DFT results

rhombohedral CsK₂Ag₃As₂ (cesium potassium silver arsenide) (R3̄m, #166) was studied in HSE06 hybrid DFT, where its calculated energy gap equals 1.55 eV.
Within HSE06 hybrid DFT, KZnSb (P63/mmc) is found to have a calculated energy gap of 1.42 eV.
Within HSE06 hybrid DFT, monoclinic GeSi₂O₆ (C2, #5) is found to have a calculated energy gap of 6.81 eV.
trigonal intermetallic Co₆InGa₅ (P3̄m1, #164) was studied in r2SCAN meta-GGA, where its calculated energy gap equals 0.00 eV.
Within DD-RSH-CAM with spin-orbit coupling, rock-salt strontium sulphide (Fm3̄m, #225) is found to have a calculated energy gap of 4.23 eV. In experiments on it, the band gap is 4.1 eV (298 K).
Within HSE06 hybrid DFT, orthorhombic Gd₃AsO₇ (Pnma, #62) is found to have a calculated energy gap of 4.54 eV.
Within HSE06 hybrid DFT, monoclinic AgCd₂GaS₄ (silver cadmium gallium sulfide) (Cm, #8) is found to have a calculated energy gap of 1.29 eV. When AgCd2GaS4 (Pmn21) is measured, the band gap is 2.15 eV (300 K).
wurtzite gallium(III) antimonide was studied in HSEsol, where its calculated energy gap equals 0.69 eV. In experiments on GaSb (P63mc), the band gap is 0.84 eV (nanostructure, monochromated valence EELS onset).
orthorhombic Ba₂ZnSb₂ (barium zinc antimonide) (Ibam, #72) was studied in HSE06 hybrid DFT, where its calculated energy gap equals 0.81 eV.
orthorhombic intermetallic RuGa₂ (Fddd, #70) was studied in HSE06 hybrid DFT, where its calculated energy gap equals 0.59 eV. As measured, it has a band gap of 0.36 eV (polycrystal, 95% dense, Arrhenius fit of resistivity above 500 K).
Within HSEsol, monoclinic Cu₂HgSnTe₃S (Cm, #8) is found to have a calculated energy gap of 0.43 eV.
tetragonal In₂WO₆ (indium tungsten oxide) (P4₂/mnm, #136) was studied in HSE06 hybrid DFT, where its calculated energy gap equals 3.12 eV.
Within DD-r2SCANH with spin-orbit coupling, orthorhombic PbCuAsS₃ (Pmn2₁, #31) is found to have a calculated energy gap of 1.29 eV. Experimentally, it has a band gap of 1.31 eV (orthorhombic).
Within HSE06 hybrid DFT, tetragonal Sr₃Ag₂O₅ (strontium silver oxide) (I4̄m2, #119) is found to have a calculated energy gap of 0.00 eV.
Within DD-r2SCANH with spin-orbit coupling, tetragonal InSn₂I₅ (indium tin iodide) (I4/mcm, #140) is found to have a calculated energy gap of 1.92 eV.
Within r2SCAN meta-GGA, orthorhombic UTcC₂ (uranium technetium carbide) (Pnma, #62) is found to have a calculated energy gap of 0.00 eV.
triclinic CuVF₆ (copper vanadium fluoride) (P1̄, #2) was studied in r2SCAN meta-GGA, where its calculated energy gap equals 0.59 eV.
Ag2Se (Pnma) was studied in r2SCAN meta-GGA, where its calculated energy gap equals 0.08 eV. Experimentally, Ag2Se (β) has a band gap of 0.07 eV.
Within r2SCANh, Cu2MgSiSe2S2 (C2) is found to have a calculated energy gap of 2.42 eV.
cubic HgSc₂O₄ (mercury scandium oxide) (Fd3̄m, #227) was studied in r2SCANh, where its calculated energy gap equals 2.73 eV.
Within G0W0 with spin-orbit coupling, GaAlN2 (P3m1) is found to have a calculated energy gap of 4.69 eV.
Within r2SCANh, rhombohedral Ba₂SrTeO₆ (R3̄, #148) is found to have a calculated energy gap of 5.28 eV.
rhombohedral ZnAl₁₀O₁₆ (zinc aluminum oxide) (R3m, #160) was studied in HSE06 hybrid DFT, where its calculated energy gap equals 6.41 eV.
Within HSE06 hybrid DFT, CuAlSnS4 (Imma) is found to have a calculated energy gap of 1.46 eV.